DFT results

formula  symmetry  system  measured  functional  remark  result
CuSnAl  Fmmm  -  -  r2SCAN+rVV10  -  near-Fermi-level density of states (DOS, window half-width ≈ 0.2 eV) 0.344 states/eV per atom
InNbCS  R3m  -  -  PET-OMat-S (machine-learned potential)  -  formation energy from the elements -0.1 eV atom⁻¹
Al$_5$InN$_6$  P4/mmm, no. 123  -  -  PET-MAD-S 1.6 (machine-learned potential)  -  elastic constant C$_{44}$ 232.1 GPa; Poisson's ratio (Voigt–Reuss–Hill average) 0.219; speed of sound (longitudinal, polycrystalline) 9.590 km s⁻¹; shear sound speed (polycrystalline) 5.754 km s⁻¹; Debye temperature Θ$_D$ from the average sound velocity 905.9 K
La$_3$Si$_2$N$_3$O$_4$  Immm, no. 71  -  -  PET-OMAD-S (machine-learned potential)  -  average volume per atom 12 Å³ per atom
W$_2$MoReS$_8$  Pmm2, no. 25  lattice fixed to that of W$_2$MoReSe$_8$  -  LDA  -  near-Fermi-level density of states (DOS, window half-width ≈ 0.4 eV) 0.272 states/eV per atom
Cd$_2$Sb$_2$Te$_5$  P$\bar{3}$m1, no. 164  ε = +2.25% along [11$\bar{2}$0], all other strain components zero  -  HSE06  doubtful: the step to a band edge, which was taken from another method's bands, may not hold here  theoretical E$_g$ 0.0 eV
Al$_2$CS  P3m1, no. 156  -0.8% (11$\bar{2}$0) biaxial strain  -  MACE-MPA-0 (machine-learned potential)  -  energy difference ΔE with respect to the unstrained lattice 1.304 meV per atom; average of the two in-plane principal stresses (tension taken as positive) -1.670 GPa
ZrTaGe2  Pmm2  -  -  GGA-PBEsol  -  formation energy from the elements -0.4 eV atom⁻¹
Ga$_2$Al$_5$  C2/m, no. 12  -  -  LDA  -  near-Fermi-level density of states (DOS, window half-width ≈ 0.2 eV) 0.374 states/eV per atom
PbCdTe2  R-3m  +1.2% uniaxial strain along [0001]  -  GGA-PBEsol  -  near-Fermi-level density of states (DOS, window half-width ≈ 0.2 eV) 0.116 states/eV per atom
AgCuAl$_2$  P$\bar{6}$m2, no. 187  +2% (10$\bar{1}$0) biaxial strain  -  BLYP  -  theoretical E$_g$ 0.0 eV
Na$_2$CuClBr$_2$  P3m1, no. 156  -  -  HSE06  -  theoretical E$_g$ 3.2 eV
CO$_2$  P6$_2$22, no. 180  under an applied pressure of 12 GPa  -  GGA-PBEsol  doubtful  hole effective mass (harmonic mean over directions) 1.515 mₑ
ordered NiHf$_{0.5}$Ti$_{0.5}$O$_3$  R3, no. 146  +0.8% (0001) biaxial strain  -  LDA+U  -  highest spin magnetic moment among all atomic sites 1.700 μ_B
BaMn2Ge2O7  Cmcm  -  -  PBE+U  -  formation energy from the elements -2.4 eV atom⁻¹
ordered GaTe$_{0.25}$Se$_{0.375}$S$_{0.375}$  P3m1, no. 156  -  -  HSE06@PBE  -  theoretical E$_g$ 0.7 eV
Zn$_2$BiBr  R$\bar{3}$m, no. 166  -  -  r²SCAN  -  formation energy from the elements -0.1 eV atom⁻¹
CoPdNi$_2$Si$_2$Ge$_2$  Pm, no. 6  -  -  r²SCAN  -  formation energy from the elements -0.3 eV atom⁻¹
greenockite (CdS)  -  -  band gap = 2.4 eV (bulk)  RPBE  -  theoretical E$_g$ 1.2 eV
NaGe$_2$  P$\bar{3}$m1, no. 164  -  -  PET-OMat-S (machine-learned potential)  -  lowest q = 0 optical phonon frequency ν$_{opt}$ (minus sign if imaginary) 107.7 cm-1
TiN  -  -  volume = 9.49 Å³/atom (diffraction)  optB88-vdW  -  average volume per atom 10 Å³ per atom
InGaO$_3$  R$\bar{3}$, no. 148  +1% (0001) biaxial strain  unstrained InGaO3 (P63/mmc): volume = 11.42 Å³/atom (diffraction)  GGA-PBE  -  average volume per atom 12 Å³ per atom
ScSbSeTe2  -  sheet  -  LDA  doubtful  electron affinity (EA) 4.2 eV
sulvanite Cu3NbS4  P-43m  +2% uniaxial strain along [001]  unstrained Cu3NbS4 (P-43m): volume = 20.80 Å³/atom (294 K, diffraction)  LDA  -  average volume per atom 20 Å³ per atom